DFT results

1. N2NbTa (100) surface (Imm2, #44), 7.4 Å thick film: DFT (PBE) electron work function 4.2 eV
2. GeN4Si2 (Pm, #6), V_{N} (q = 0) (site 8 of 8), pure-element reservoirs, 28-atom supercell: PET-OMat-S (machine-learned potential) defect formation energy 3.9 eV
3. SeTeZr (P-3m1, #164), free-standing 2D crystal, 1 layer thick: DFT-LDA density of electronic states g(E) within roughly 0.2 eV on either side of the Fermi level 0.259 states/eV per atom
4. GeSi3 (R-3, #148), As_{Ge}, 1 of 8 replaced: PET-MAD-S 1.6 (machine-learned potential) ΔE_sub -0.1 eV
5. BiSbTe2S (Cm): PBE+D3(BJ) cell volume per atom 30 A^3/atom
6. trigonal trimagnesium diantimonide, V_{Mg} (q = 0) (6-fold site), simulation box of 30 atoms: DFT (PBEsol) theoretical E_gap (HOMO-LUMO) 0.000 eV
7. O3SbTi (11-20) surface (R3m, #160), 5.6 Å thick film: r2SCAN meta-GGA net magnetization 0.2 μB per atom
8. IrO2 (Pa-3): SevenNet-0 (machine-learned potential) cell volume per atom 10 A^3/atom [lab value: IrO2 (P42/mnm): volume 10.68 Å³/atom (diffraction)]
9. wurtzite zinc telluride (11-20) surface, 8.5 Å thick film: r2SCAN+D3(BJ) conduction band minimum below the vacuum level 3.0 eV [lab value: ZnTe (F-43m): electron affinity 3.5 eV (approximate value)]
10. S3SeTi2 (Cm, #8), free-standing 2D crystal, 1 layer thick: DFT-LDA cleavage energy E_cl 0.3 J m⁻²
11. Al2GaLuO6 (Cm, #8): DFT (PBE) enthalpy of formation -2.8 eV/atom
12. Al2Cu (001) surface (Immm, #71), 8.3 Å thick film: DFT (PBEsol) mean nearest-neighbour (NN) spacing 2.656 Å, extent of the slab's atomic coordinates along the surface normal 6.806 Å, separation of the closest pair of atoms 2.652 Å